Simulation summary

| crystal | space group | case | measured | theory | remark | result |
|---|---|---|---|---|---|---|
| C | R-3m | +2.4% biaxial strain in the (0001) plane, other dimensions held | unstrained C (diamond): band gap 5.5 eV (indirect, CVD diamond, EELS) | vdW-DF2 | - | calculated VBM–CBM gap 0.00 eV |
| monoclinic ordered Hf₀.₅Zr₀.₅Se₂ | C2/m, No. 12 | -3% [100] uniaxial strain, lateral dimensions fixed | - | PBE+D3(BJ) | - | average distance from each atom to its closest neighbor 2.662 angstrom; distance from selenium to the closest atom in its first coordination shell 2.657 angstrom; distance from Se to its farthest first-shell neighbor 2.678 angstrom |
| rock-salt yttrium monoselenide | Fm-3m, No. 225 | (001) plane strained biaxially by +2.4% | unstrained YSe (Fm-3m): volume 23.19 Å³/atom (diffraction) | r²SCAN | - | average volume per atom 24.9 Å^3/atom |
| rhombohedral Li₂TaSbO₆ | R3, No. 146 | - | - | GGA-PBEsol | - | electron effective mass m* 0.70 mₑ |
| tetragonal Pb₂RuO₄ | I4/mmm, No. 139 | - | - | SevenNet-l3i5 (machine-learned potential) | without LO-TO splitting | maximum zone-center phonon frequency (no LO-TO splitting) 557 cm-1 |
| Sn4S5Se3 | - | sheet, +4.8% biaxial strain in its plane | - | PBEsol+D3 | doubtful | electron affinity (EA) 5.45 eV |
| trigonal NaAuCl₂ | P3m1, No. 156 | - | - | PBEsol0 | - | calculated VBM–CBM gap 2.23 eV |
| tetragonal ordered Sc₀.₅Al₀.₅N | I4₁/amd, No. 141 | - | - | GGA-PBE | - | average volume per atom 10.2 Å^3/atom |
| Sn3SiO8 | Pmmm | +2% biaxial strain in the (010) plane, other dimensions held | - | AM05 | doubtful: the gap is so narrow that the bands may be crossed or inverted | calculated lowest direct band-gap energy E_dir 0.104 eV |
| β-trisilicon tetranitride | - | - | formation enthalpy -828 kJ/mol (powder, 298.15 K, fluorine combustion calorimetry) | RPBE+D3 | doubtful: it includes the strain energy of another functional's geometry | formation enthalpy -0.97 eV atom⁻¹ |
| hexagonal Mg₅In | P-62m, No. 189 | (0001) plane strained biaxially by +1.6% | - | GGA-PBEsol | doubtful | near-Fermi-level density of states (DOS, window half-width ≈ 0.2 eV) 0.424 states/eV per atom |
| AlCu | Pm-3m | - | - | revTPSS | doubtful: it includes the strain energy of another functional's geometry | energy relative to the P-1 phase 52.19 meV atom⁻¹ |